First-principles data

| compound | space group | case | method | remark | computed smallest direct band-gap energy Eg,dir [eV] | experimental value |
|---|---|---|---|---|---|---|
| TlBiTe2 | R-3m | - | BEEF-vdW | - | 0.61 | - |
| cubic yttrium scandium aluminum garnet (Y3Sc2Al3O12) | Ia-3d | r2SCAN-optimized structure | LC-ωPBE | - | 11.74 | band gap = 6.0 eV (garnet, 298 K) |
| tetragonal CsAuI3 perovskite | I4/mmm | on the r2SCAN+rVV10 structure | G₀W₀@r²SCAN | - | 0.93 | band gap = 1.31 eV (mixed-valence double perovskite, direct) |
| orthorhombic ThBa3Se7 | Imm2 | geometry from r2SCAN plus rVV10 nonlocal correlation | PBE0 | - | 2.47 | - |
| δ-yttrium sulfide | - | r2SCAN-optimized structure | G₀W₀@r²SCAN | - | 2.91 | band gap = 2.58 eV (monoclinic) |
| rhombohedral antimony telluride | - | geometry from r2SCAN plus rVV10 nonlocal correlation | evGW0 | - | 0.46 | - |
| tetragonal barium molybdate | - | r2SCAN-optimized structure | B3LYP | - | 5.91 | optical gap = 4.5 eV (scheelite, powder, ball-milled 5 h at 500 rpm, crystallite size 24 nm, UV-Vis absorption) |
| 2H-molybdenum diselenide | - | geometry from r2SCAN plus rVV10 nonlocal correlation | DD-r²SCANH with spin-orbit coupling | - | 1.74 | smallest direct gap = 1.42 eV (bulk) |
| monoclinic CrLiGe2O6 | P2_1/c | - | vdW-DF-cx | - | 1.86 | - |
| α-phosphorus sesquisulfide | - | - | revPBE | it relaxed far from the starting structure | 3.11 | - |
| AgCd2GaS4 | Pmn21 | - | BLYP | - | 0.82 | band gap = 2.28 eV (single crystal, 297 K, optical absorption edge) |
| monoclinic silver orthovanadate | - | - | MS2 | - | 1.19 | - |
| orthorhombic CdDyCsSe3 | Cmcm | geometry from r2SCAN plus rVV10 nonlocal correlation | hybrid DFT (HSE06) | 4f levels left out | 3.12 | band gap = 2.57 eV (single crystal, (010) face) |
| cubic barium stannate | - | r2SCAN-optimized structure | HSE06 with spin-orbit coupling | - | 2.89 | smallest direct gap = 3.1 eV (cubic perovskite, single crystal, optical transmission) |
| tetragonal Zn3P2S8 | P-4n2 | r2SCAN-optimized structure | G₀W₀@r²SCAN | - | 4.12 | band gap = 3.12 eV (optical) |
| tetragonal La10OSe14 | I4_1/acd | - | PBE0 | - | 3.01 | - |
| Cs2SnP2Se6 | P21/c | on the r2SCAN+rVV10 structure | HSE06 with spin-orbit coupling | - | 2.69 | band gap = 2.06 eV (monoclinic) |
| tetragonal silver indium selenide | - | - | B3LYP | - | 1.08 | band gap = 1.24 eV (chalcopyrite, direct) |
| Pb3(B3O7)(NO3) | Pnma | on the r2SCAN structure | r²SCANh | - | 4.38 | - |
| CdP4 | P21/c | on the r2SCAN structure | evGW0 | - | 1.27 | band gap = 0.91 eV |
| Ba3Gd2P4S16 | Pbcn | on the r2SCAN structure | TASK | - | 3.19 | - |
| monoclinic CsSbS2 | P2_1/c | geometry from r2SCAN plus rVV10 nonlocal correlation | HISS | - | 3.11 | - |
| NaLiHSiB3O8 | P21/c | - | PBE0 | - | 7.89 | - |
| monoclinic Nb2CuTl3Se12 | P2_1/c | - | r²SCAN+D3 | D3 may have made this false | 1.20 | - |